Computed values

According to r2SCAN meta-GGA, a (010)-oriented surface of orthorhombic As2In2SeZn (Imm2) has a γ_surf of 0.46 J/m2.
At the r2SCAN+rVV10 level, triclinic RuSb16Si16Te47 (P1) shows a calculated band gap of 0.00 eV.
At the r2SCAN+U level, triclinic CaFeMg14O32Si8 (P-1) shows a mean atomic volume of 10.6 Å3/atom.
According to HSEsol, 8H-CSi has a calculated band gap of 2.60 eV. Experimentally, it has a band gap of 2.86 eV (8H, indirect, exciton gap).
At the BEEF-vdW against the same structure relaxed again level, brannerite-type MgO6V2 (compare: structure) (remark: relaxed again to a c axis 25% longer than its try's) shows a BEEF-vdW energy relative to the lower-energy structure reported in its trial of 15 meV per atom.
According to r2SCAN+rVV10, orthorhombic FLa4N3 (Cmmm) has a mean atomic volume of 18.1 Å3/atom.
According to r2SCAN+rVV10, orthorhombic Ba2Bi3 (Immm) has a mean atomic volume of 38.5 Å3/atom. When it is measured, the volume is 38.43 Å³/atom (293 K, diffraction).
At the HSE06 hybrid DFT level, MgZnSeS (P3m1) shows a mean atomic volume of 23.0 Å3/atom.
According to HSE06 hybrid DFT, orthorhombic N3TaZn2 (Cmc2_1) has a HSE06 conduction-band complexity factor of 1.1, a minimum eigenvalue of the electron effective mass tensor at the HSE06 level of 0.47 m0, a largest principal electron effective mass (HSE06) of 1.24 m0, a minimum vertical separation between the two lowest conduction bands near the CBM (HSE06) of 0.31 eV, an assured Fermi surface complexity factor for electrons from HSE06 of 1.1 and an assured m*_DOS,e (HSE06) of 0.86 m0.
According to r2SCAN meta-GGA, cubic perovskite FeO3Sr has an elongation of the equilibrium crystal shape of 1, a flatness of the Wulff polyhedron of 1, an average surface energy of the equilibrium crystal shape of 1.052 J/m2, an E_form (5 nm NP) of -2.188 eV atom⁻¹ and a degree of sphericity of the equilibrium crystal habit of 0.95.
At the r2SCAN+rVV10 level, monoclinic F56HgI8Xe7 (C2/m) shows a magnetic moment per atom of 0.00 μB/atom.
According to r2SCAN meta-GGA, orthorhombic GaMnNi3 (Cmmm) has a magnetic moment per atom of 0.00 μB/atom.
At the the study of doping limits (r2SCAN, against HSE06's band edges) level, monoclinic Ba2BiO6Y (C2/m) shows a CBM energy minus n-type Fermi-level pinning energy of 0.51 eV and a VBM-referenced Fermi energy at the hole-doping limit of 1.14 eV.
According to r2SCAN+rVV10, a (001)-oriented surface of monoclinic AsTe5Zr4 (C2/m) has a γ_surf of 0.48 J/m2.
At the r2SCAN meta-GGA level, orthorhombic O10Sr4Zr3 (Fmm2) shows a mean atomic volume of 14.8 Å3/atom.
At the r2SCAN meta-GGA level, monoclinic Ag2GeMgS4 (Pc) shows a crystallographic density D_x of 4.08 g/cm^3, an energy relative to competing phases of 0 meV per atom and a cohesive energy E_c of 3.55 eV atom⁻¹.
According to DFT (PBEsol), Y15ScAu16 (Fm-3m) has a bulk modulus K of 97 GPa.
At the DFT-LDA level, a (10-11)-oriented surface of rhombohedral Be3Ta (R-3m) shows a WF of 5.00 eV.
According to r2SCAN meta-GGA, orthorhombic O32Sr23TiZr4 (Cmmm) has a heat of formation of -3.12 eV atom⁻¹.
At the r2SCAN+rVV10 level, a neutral Zn vacancy in rhombohedral Al4As4SeZn (R3m) (Zn-rich conditions) shows a formation energy of 2.69 eV.
According to r2SCAN meta-GGA, Ga2AlAsTe3 (P1) has a calculated smallest direct band-gap energy E_g,dir of 1.43 eV.
According to r2SCAN+rVV10, a (-111)-oriented surface of triclinic Hg8MoTe12Zn3 (P1) has a γ_surf of 0.34 J/m2.
At the r2SCAN meta-GGA level, the (11-2) surface of Pt3Au7 (C2/m) (remark: on (11−2), next to Au and Pt) shows a dissociation barrier of adsorbed N2 (r2SCAN) of 4.66 eV, an E_a(N2(g) dissociative adsorption, r2SCAN) of 4.23 eV, an adsorption energy ΔE_ads of N2 dissociated into neighboring fragments, calculated with r2SCAN of 3.05 eV and a r2SCAN saddle-point energy for N2 dissociation of 4.233 eV.
According to the study of a defect in DD-RSH-CAM (with r2SCAN's lattice and size correction), a Zr-for-Ta substitution in M'-LuO4Ta has a donor ionisation energy E_C − E_D calculated with DD-RSH-CAM of 5.21 eV, a defect acceptor ionization energy E_A − E_V from DD-RSH-CAM of 1.93 eV and a distance of the deepest charge transition level from the closer band edge, calculated with DD-RSH-CAM of 1.93 eV.